First-principles data

potassium platinum sulfide K₂Pt₃S₄ (#69) | HSE06 | cell volume per atom: 24.5 Å3/atom
samarium erbium chloride SmErCl₆ (#147) | r2SCAN | cell volume per atom: 24.3 Å3/atom
antimony phosphate (#11) | r2SCAN+rVV10 | cell volume per atom: 13.4 Å3/atom
SrMgSi (Pnma) | PBE | cell volume per atom: 25.5 Å3/atom
rock-salt lutetium monosulfide (#225) | r2SCAN | cell volume per atom: 19.3 Å3/atom; vs lab value: volume 19.12 Å³/atom (diffraction)
lead bismuth oxyiodide (#123) | HSE06 | cell volume per atom: 22.6 Å3/atom
Ti4Ta2Tc3 (I4mm) | r2SCAN | cell volume per atom: 15.8 Å3/atom
tungsten cobalt phosphide WCoP (#62) | r2SCAN | cell volume per atom: 11.9 Å3/atom